DFT results

Within r2SCAN+U, rhombohedral B2Fe2O7Sr (space group R-3) is found to have a volume of 15 Å^3/atom.
Within PBE, AgV3O7 (space group C2) is found to have a volume of 13 Å^3/atom.
hexagonal Ga2La (space group P6/mmm) was studied in PBEsol, where its volume equals 23 Å^3/atom. Measurements on it find a volume of 23.72 Å³/atom (293 K, diffraction).
Within r²SCAN, HgMnS2 (space group R3m) is found to have a volume of 24 Å^3/atom.
rhombohedral MgO4Ti2 (space group R3m) was studied in r²SCAN, where its volume equals 11 Å^3/atom.
Within PBE, trigonal Be5Ni3Si (space group P3m1) is found to have a volume of 9 Å^3/atom.
orthorhombic H3NTi4 (space group Cmmm) was studied in r²SCAN, where its volume equals 9 Å^3/atom.
Within r²SCAN, monoclinic Be3H7Li (space group C2) is found to have a volume of 8 Å^3/atom.
Within PBE, tetragonal Al2SrTe4 (space group P4/nbm) is found to have a volume of 34 Å^3/atom.
Within r²SCAN, orthorhombic LuNi2Si (space group Cmcm) is found to have a volume of 14 Å^3/atom.
tetragonal H2O2 (space group P4_12_12) was studied in r2SCAN+rVV10, where its volume equals 7 Å^3/atom. As measured, it has a volume of 8.24 Å³/atom (diffraction).
Within r²SCAN, triclinic ClLuMoO4 (space group P-1) is found to have a volume of 17 Å^3/atom.